First-principles data

SnSiO4 in I4_1/amd, tetragonal
functional: HSE06@PBE
calculated min. direct gap: 3.737 eV

SnGeO4 in P2_1/c, monoclinic, (001) face, 10.2 Å thick film
functional: DFT-HSE06
calculated min. direct gap: 2.582 eV

WSSe in P-3m1, trigonal, 2D form, 3-layer
functional: LDA+SOC
calculated min. direct gap: 1.477 eV
experimental value: WSSe (alloy, P63/mmc): optical gap = 1.77 eV (1 layer, micro-photoluminescence peak)

beta-cristobalite SiO2 in I-42d, tetragonal
functional: PBE0@PBE
calculated min. direct gap: 8.492 eV
experimental value: SiO2 (P42/mnm): optical gap = 8.75 eV (single crystal, 290 K, optical absorption threshold)

SnO2 in P3_121, trigonal, (0001) face, 10.4 Å thick film
functional: HSE06@PBE
calculated min. direct gap: 3.399 eV
experimental value: bulk SnO2 (P42/mnm): band gap = 3.6 eV (300 K, optical)

ZnSiN2 in R3m
functional: GLLB-SC
calculated min. direct gap: 1.730 eV

BiSb3SeTe5 in Cm, monoclinic, (010) face, 8.5 Å thick film
functional: DFT-PBE
calculated min. direct gap: 1.036 eV

MoSSe in P-3m1, sheet, 3 layers
functional: PBE0@PBE
calculated min. direct gap: 2.208 eV

Ga2AlAs3 in Imm2, orthorhombic, (010) face, 12.1 Å thick film
functional: PBE0@PBE
calculated min. direct gap: 2.690 eV

KLi2PS4 in I-42m, tetragonal, (100) face, 13.0 Å thick film
functional: DFT-PBEsol
calculated min. direct gap: 2.461 eV

Cd5SSe4 in Imm2, orthorhombic, (100) face, 6.5 Å thick film
functional: DFT-r2SCAN
calculated min. direct gap: 1.928 eV

massicot (PbO), 2D form, 4-layer
functional: HSEsol
calculated min. direct gap: 3.186 eV
experimental value: bulk PbO (P4/nmm): smallest direct gap = 2.84 eV (300 K, optical absorption)